Computed values

With DFT (PBE), we obtain for orthorhombic HfZrGa [Ima2, no. 46] (cell parameters taken from HfZrAl) a density of states N(E) averaged over approximately E_F ± 0.2 eV of 0.943 states/eV per atom. Calculations on tetragonal Ba2TiNbO6 [P4/mmm, no. 123] (cell parameters taken from Sr2TiNbO6) with DFT (PBE) yield a calculated energy band gap of 0.00 eV. Calculations on monoclinic Hf2SnPtS8 [P2/m, no. 10] with PBE+D3(BJ) yield a lowest Γ-point phonon frequency excluding acoustic modes (imaginary reported as negative) of 28.09 1/cm. In experiments on Ta (Im-3m), the longitudinal speed of sound is 4.16 km/s, the transverse speed of sound is 2090 m/s (isotropic, derived from tabulated elastic moduli) and the Debye temperature is 240 K (bcc). With MACE-MPA-0 (machine-learned potential), we obtain for cubic tantalum [Im-3m, no. 229] a polycrystalline P-wave velocity of 3.888 km s⁻¹, an aggregate shear-wave velocity V_S of 1.444 km s⁻¹ and a Θ_D (elastic) of 185.2 K. Experimentally, SrS (Fm-3m) has a smallest direct gap of 4.83 eV (NaCl type, single crystal, 2 K, direct gap at X point). With GW (G0W0@PBE), we obtain for NaCl-type strontium sulfide a calculated lowest direct bandgap of 4.470 eV. As measured, InN (P63mc) has a band gap of 0.7 eV (photoluminescence). Calculations on wurtzite indium nitride with HSE06 hybrid DFT yield a calculated energy band gap of 0.38 eV. With r²SCAN+rVV10, we obtain for tetragonal Sn2GeSi [P-4m2, no. 115] ((001) in-plane biaxial strain of -1.5%) a volume per atom of 27.3 A^3/atom. Calculations on hexagonal CoCu [P-6m2, no. 187] with DFT (PBE) yield a magnetic moment of 0.83 μ_B/atom. Measurements on FeAs (orthorhombic MnP-type, Pnma) find an ordered moment of 0.5 μB (powder, for Fe, 12 K, neutron diffraction). With SCAN, we obtain for hexagonal iron arsenide [P6_3/mmc, no. 194] (remark: not the ground state) a density of states N(E) averaged over approximately E_F ± 0.2 eV of 0.984 states/eV per atom, an average electron speed at the Fermi level of 2.711 10⁵ m/s, a spin polarisation near the Fermi level of -48.79 % and a largest atomic spin magnetic moment of 2.030 μ_B. Calculations on trigonal AgInOS [P3m1, no. 156] with PW91 yield a density of states N(E) averaged over approximately E_F ± 0.2 eV of 0.422 states/eV per atom and an average electron speed at the Fermi level of 2.784 10⁵ m/s. With PBE0, we obtain for trigonal Mo2SSe2Te [P3m1, no. 156] (P3m1 ordering, 4% unlike pairs) a calculated energy band gap of 1.36 eV. Calculations on tetragonal PbBiGaTe4 [I-4m2, no. 119] (cell parameters taken from PbBiSbTe4) with r2SCAN meta-GGA yield an average nearest-neighbor distance of 2.967 Å and an avg. NN distance at the Ga site (6 neighbors) of 3.012 Å. Calculations on tetragonal Ni8CN [P4/mmm, no. 123] with DFT (PBE) (remark: doubtful: it includes the strain energy of another functional's geometry) yield a formation energy of 0.15 eV/atom. Calculations on cubic potassium calcium fluoride [Pm-3m, no. 221] with r2SCAN meta-GGA (remark: without LO-TO splitting) yield a highest phonon wavenumber at q = 0 (without LO–TO splitting) of 455 1/cm. Calculations on trigonal InGaP2 [P3m1, no. 156] with DFT-LDA yield a lowest Γ-point phonon frequency excluding acoustic modes (imaginary reported as negative) of 60.01 1/cm. In the lab, MoO3 (Pnma) shows a volume of 12.69 Å³/atom (diffraction). Calculations on α-MoO3 [Pnma] with DFT-LDA yield a volume per atom of 11.9 A^3/atom. With DFT (PBEsol), we obtain for berthierite (FeSb2S4) ((001) in-plane biaxial strain of -1.2%) an E_strain of 2.454 meV atom⁻¹ and an avg. in-plane stress (+ = tension) of -1.690 GPa. With r²SCAN+rVV10, we obtain for tetragonal GeZrO3 [I4/m, no. 87] (under 1.5 GPa) a CBM effective mass of 0.45 mₑ. With DFT-LDA, we obtain for CdI2-type platinum dioxide ((0001) in-plane biaxial strain of +2.4%) an E_strain of 18.26 meV atom⁻¹ and an avg. in-plane stress (+ = tension) of 11.22 GPa. Calculations on BaCaHf2O6 [Amm2] with SCAN (remark: doubtful: it includes the strain energy of another functional's geometry) yield a formation energy of -3.68 eV/atom. With PET-OMAD-S (machine-learned potential), we obtain for YGaN2 [P3m1] a single-crystal elastic constant C44 of 10.72 GPa, a ν_VRH of 0.409, a polycrystalline P-wave velocity of 5.486 km s⁻¹, an aggregate shear-wave velocity V_S of 2.156 km s⁻¹ and a Θ_D (elastic) of 297.8 K. With PET-OMat-S (machine-learned potential), we obtain for tetragonal zinc oxide [P4_2/mnm, no. 136] (under uniaxial strain of -0.75% in the [100] direction) an E_strain of 0.171 meV atom⁻¹ and a uniaxial normal stress (compression negative) of -0.546 GPa. With r2SCAN meta-GGA, we obtain for a 2D slab of AlGaCuS4 (remark: doubtful: it includes the strain energy of another functional's geometry) a formation energy of -0.70 eV/atom. When unstrained TiO2 (anatase, I41/amd) is measured, the highest zone-centre phonon is 639 cm⁻¹ (powder, Raman). Calculations on anatase titanium dioxide [I4_1/amd, no. 141] (under uniaxial strain of +1% in the [001] direction) with PET-OMAD-S (machine-learned potential) (remark: without LO-TO splitting) yield a highest phonon wavenumber at q = 0 (without LO–TO splitting) of 618 1/cm.